Simulation summary

## orthorhombic Al2O3 (space group Cmc21, No. 36), biaxially strained by +3% in the (001) plane
DD-r2SCANH results
computed E_g (direct): 8.163 eV
measured: unstrained Al2O3 (R-3c): band gap 8.8 eV

## orthorhombic SiSn (space group Imm2, No. 44), at a pressure of 2 GPa
PET-OMat-S (machine-learned potential) results
cell volume per atom: 28.3 Å^3/atom

## orthorhombic MoMgO4 (space group Cmcm, No. 63)
rVV10 results
enthalpy of formation: -2.49 eV per atom
measured: MoMgO4 (C2/m): formation enthalpy -1400.1 kJ/mol (298 K)

## hexagonal SnTi4CdC2 (space group P-6m2, No. 187)
DFT-r2SCAN results
enthalpy of formation: -0.76 eV per atom

## monoclinic BiMg4AsN6 (space group Cm, No. 8)
DFT-PBEsol results
CBM effective mass: 0.23 mₑ

## Ba2HfPdO6 (space group Fm-3m)
DFT-PBEsol results
polycrystalline shear modulus in the Voigt-Reuss-Hill approximation: 102.0 GPa
isotropic Young's modulus in the Voigt–Reuss–Hill (VRH) scheme: 255.3 GPa
C11: 345.2 GPa
C12: 84.61 GPa
C44: 86.46 GPa

## tetragonal ScMgSi2 (space group P4/mmm, No. 123)
MACE-MPA-0 (machine-learned potential) results
enthalpy of formation: -0.33 eV per atom

## orthorhombic TiHfB4 (space group Immm, No. 71)
DFT-HSE06 results
computed E_gap: 0.00 eV

## Ta3W2Ti (space group P4/mmm)
DFT-r2SCAN results
ab-plane electron-phonon resistivity at room temperature: 23.63 μΩ·cm
phonon-limited electrical resistivity ρ_c at room temperature: 57.45 μΩ·cm
λ_ep: 1.022
mean free path of electrons at room temperature: 3.120 nm

## IrCuMg4 (space group P4/mmm)
PET-OMAD-S (machine-learned potential) results
polycrystalline shear modulus in the Voigt-Reuss-Hill approximation: 28.63 GPa
isotropic Young's modulus in the Voigt–Reuss–Hill (VRH) scheme: 74.55 GPa
C11: 106.6 GPa
C12: 51.32 GPa
C13: 38.49 GPa
C33: 97.16 GPa

## monoclinic Sn2Pb2Se2TeS (space group Cm, No. 8), ε = +1.6% along [010], all other strain components zero
DFT-r2SCAN results
remark: without LO-TO splitting
top zone-centre optical mode: 178 cm^-1

## monoclinic InLaSe3 (space group P21/m, No. 11)
DFT-PBEsol results
remark: without LO-TO splitting
top zone-centre optical mode: 197 cm^-1